Computed values

Calculations on CaPd5 [P6/mmm] with LDA yield a volume of 17 Å³ per atom. As measured, it has a volume of 16.15 Å³/atom (diffraction).
With PET-OMat-S (machine-learned potential), we obtain for β-FePO4 (remark: not the ground state) a volume of 16 Å³ per atom. When FePO4 (P3121) is measured, the volume is 13.62 Å³/atom (173 K, diffraction).
Calculations on TiZrCaSrO6 [F-43m, cubic] with GGA-PBE yield a volume of 13 Å³ per atom.
With r²SCAN, we obtain for ordered SnTe0.5S0.5 [P4/mmm, tetragonal] a volume of 29 Å³ per atom.
Calculations on GaInAsP [Cm, monoclinic] ((010) plane strained biaxially by -3%) with WC yield a volume of 24 Å³ per atom.
With PET-OMat-S (machine-learned potential), we obtain for In3Ga3PAs5 [Pmm2] (+1.5% uniaxial strain along [001]) a volume of 26 Å³ per atom.
With r²SCAN, we obtain for Sn2HgAu9 [C2, monoclinic] ((001) plane strained biaxially by +3%) a volume of 19 Å³ per atom.
With LDA, we obtain for CSi2O6 [C222, orthorhombic] a volume of 11 Å³ per atom.